DFT results

With HSEsol+SOC, we obtain for a (100)-oriented surface of Cu2GeSSe2 (space group #36) (17.3 Å film) (remark: doubtful: it includes the strain energy of another functional's geometry) a surface energy of 0.20 J/m2.
Calculations on a substitutional Sc impurity at the Ba site in BaNiO3 (space group #186) (1 in 6) with GGA-PBEsol (remark: doubtful: the result may have an error that comes from the set-up or the analysis) yield a mean distance from the doped site to its 18 nearest neighbours of 3.068 Å.
Calculations on a neutral Sr-site vacancy in Sr2MnWO6 (space group #14) (40-atom cell) with HSE (remark: not the ground state) yield a theoretical widest gap near the Fermi level of 0.839 eV, a theoretical gap between filled and empty levels of 0.000 eV, a net spin moment of the cell of 18 μB and a largest spin moment on one atom of 4.295 μB.
Calculations on a substitutional Ru impurity at the Ti site in TiBiAl2O6 (space group #146) (1 in 4) with HSE yield a density of states within about 0.4 eV of the Fermi level of 0.138 states/eV per atom, a spin polarisation near the Fermi level of 72.63 %, a net spin moment of the cell of 2 μB and a largest spin moment on one atom of 0.539 μB.
Calculations on ordered Si0.5Ge1.5N2O (space group #1) with r²SCAN yield a lattice constant a of 5.055 Å, a lattice constant b of 5.422 Å and a lattice constant c of 5.429 Å.
Calculations on a neutral Hf-site vacancy (site 1 of 2) in HfTaNbC3 (space group #99) (48-atom cell, from the pure elements) with GGA-PBEsol yield a formation energy of 7.37 eV.
As measured, ZnS (R3m) has a volume of 19.85 Å³/atom (15-layer polytype, diffraction). Calculations on 15R-ZnS with r²SCAN yield a volume of 19.6 Å³/atom.
Calculations on a substitutional Sr impurity at the Cs site in Cs2HfBrI5 (space group #107) (1 in 8) with MACE-MPA-0 (machine-learned potential) yield a substitution energy of -0.01 eV.
With HSE, we obtain for neutral interstitial H in NaSrTa2O6 (space group #65) (30-atom cell) a density of states within about 0.4 eV of the Fermi level of 0.139 states/eV per atom.
Calculations on a substitutional Zr impurity at the Ti site in TiV5 (space group #12) (1 in 4) with HSE yield a density of states within about 0.4 eV of the Fermi level of 0.912 states/eV per atom.
With GGA-PBEsol, we obtain for Ce substituting for Ti in TiO2-II (space group Pbcn) (1 in 8) a substitution energy of 0.04 eV.
With HSE06+D3(BJ), we obtain for Hf2Zr2VSe10 (space group #12) a theoretical band gap of 0.00 eV.
With r²SCAN, we obtain for a (110)-oriented surface of HfNi8 (space group #139) (10.7 Å film) a net magnetic moment of 0.37 μB/atom.
With MS1, we obtain for Al substituting for Si (site 4 of 5) in Ti3Si5C8 (space group Pm) (1 in 10) a net spin moment of the cell of 1 μB and a largest spin moment on one atom of 0.184 μB.
Calculations on CaLaSe2 (space group #141) with HSE (remark: doubtful: it includes the strain energy of another functional's geometry) yield a formation energy of -2.15 eV/atom.
With r2SCAN+D3(BJ)-ATM, we obtain for ScPdIn2 (space group #63) (remark: doubtful: it includes the strain energy of another functional's geometry) a formation energy of -0.65 eV/atom.
Calculations on LiBeN (space group #14) with GGA-PBEsol yield a formation energy of -0.92 eV/atom.
With HSE, we obtain for a (110)-oriented surface of cubic BaF2 (space group #225) (10.9 Å film) a mean distance to the nearest neighbour of 2.617 Å, a distance between the film's outermost nuclei of 8.626 Å and a shortest distance between two atoms of 2.567 Å.
Calculations on a substitutional Al impurity at the Zn site (6-fold site) in ZrNiZn3 (space group #2) (1 in 18) with r²SCAN yield a substitution energy of -0.45 eV.
With r²SCAN, we obtain for a neutral Ta-on-vanadium antisite in Ta2V3Ni (space group #166) (24-atom cell) a mean outward shift of the defect site's first shell of neighbours of 0.072 Å and a largest shift of a host atom of 0.095 Å.
With r2SCAN+SOC, we obtain for Mg6Pd2Zn (space group #164) a theoretical band gap of 0.00 eV.
With r2SCAN+rVV10, we obtain for a (100)-oriented surface of IrSi (space group #14) (16.8 Å film) (remark: doubtful: it includes the strain energy of another functional's geometry) a surface energy of 2.05 J/m2.
Calculations on Rh3Co (space group #194) with HSE yield a density of states within about 0.4 eV of the Fermi level of 0.669 states/eV per atom, a spin polarisation near the Fermi level of -20.75 % and a largest spin moment on one atom of 2.468 μB.
Calculations on a (001)-oriented surface of Na2AgCl3 (space group #139) (8.3 Å film) with LAK (remark: doubtful: it includes the strain energy of another functional's geometry) yield a surface energy of 0.24 J/m2.